DFT results

Cd2SnGeO6 (space group R3), Sn_Ge^×, periodic cell with 40 atoms by WC -> computed maximum gap around the Fermi energy 0.962 eV, computed E_gap (HOMO-LUMO) 0.962 eV
Li2TaNbO6 (space group R3), V_Li^× (site 1 of 2), periodic cell with 40 atoms by PBEsol -> computed maximum gap around the Fermi energy 3.293 eV, computed E_gap (HOMO-LUMO) 0.000 eV
HgMg3S2Se2 (space group P3m1) by HSE03 -> computed maximum gap around the Fermi energy 1.917 eV, computed E_gap (HOMO-LUMO) 1.917 eV
InGa2N3 (space group I-4m2) by HSE06@PBE -> computed maximum gap around the Fermi energy 1.787 eV, computed E_gap (HOMO-LUMO) 1.787 eV
HfZr3O8 (space group I-42m), V_O^× (next to 2 Zr), periodic cell with 24 atoms by HSE06@PBE -> computed maximum gap around the Fermi energy 3.442 eV, computed E_gap (HOMO-LUMO) 1.867 eV
Zr2Rh2BiSb (space group R3m) by r2SCAN -> computed maximum gap around the Fermi energy 1.173 eV, computed E_gap (HOMO-LUMO) 1.173 eV
Bi4SeTe5, neutral Te vacancy (site 2 of 3) in a sheet, 20-atom cell by HSE06+D3(BJ) -> computed maximum gap around the Fermi energy 0.762 eV, computed E_gap (HOMO-LUMO) 0.762 eV
MgZn2O3 (space group P3m1), Cu_Mg (site 1 of 2), 1-in-6 replacement by B3LYP (remark: doubtful) -> computed maximum gap around the Fermi energy 2.824 eV [lab value: MgZn2O3 (alloy, P63mc): band gap = 3.99 eV (film, optical transmission)]